{"formula": "CoNiSi4", "sg": "R-3m, #166", "case": "(11-20) surface plane, 5.6 Å thick film", "xc": "LDA", "average DOS within approximately ±0.2 eV of the Fermi level [states/eV per atom]": 0.562}
{"formula": "SiO2", "sg": "Pna21", "xc": "PBE", "computed minimum direct band gap [eV]": 5.749, "experiment": "SiO2 (P42/mnm): optical gap 8.75 eV (single crystal, 290 K, optical absorption threshold)"}
{"formula": "NaYS2", "sg": "R-3m, #166", "xc": "r²SCAN", "lattice parameter along the a axis [Å]": 3.972, "c-axis lattice parameter [Å]": 19.81, "experiment": "a = 3.96 Å (X-ray diffraction)"}
{"formula": "LaRh2B2C", "sg": "I4/mmm, #139", "case": "(100) surface plane, 7.7 Å thick film", "xc": "PBEsol", "electron work function [eV]": 4.0}
{"formula": "ordered Na0.5Li0.5NbO3", "sg": "R3, #146", "case": "H_O center (4-fold site), 1 out of 24", "xc": "PBE", "remark": "doubtful: it includes the strain energy of another functional's geometry", "substitutional energy [eV]": 4.5}
{"formula": "Ta2AsPO10", "sg": "C2", "xc": "MACE-MPA-0 (machine-learned potential)", "enthalpy of formation [eV/atom]": -2.5}
{"formula": "Sc2InN3", "sg": "C2/m", "xc": "PBE", "computed largest gap near E_F [eV]": 1.178, "computed HOMO-LUMO gap [eV]": 1.178}
{"formula": "FePd", "sg": "R-3m, #166", "case": "(11-20) surface plane, 5.4 Å thick film", "xc": "LDA", "net spin moment [μB per atom]": 1.6}
{"formula": "In3AlGa2Se6", "sg": "Cm, #8", "xc": "PBE+D3(BJ)", "electron band mass [m0]": 0.20}
{"formula": "Hf2GaSb3", "sg": "P-4m2, #115", "case": "Ge_Ga center, 1 out of 4", "xc": "PET-OMAD-S (machine-learned potential)", "substitutional energy [eV]": -0.1}
{"formula": "chalcopyrite CuInSe2", "case": "(110) surface plane, 6.1 Å thick film", "xc": "PBEsol", "E_surf [J m⁻²]": 0.4}
{"formula": "V6FeNi", "sg": "Pm-3, #200", "xc": "revPBE", "volume [A^3/atom]": 13}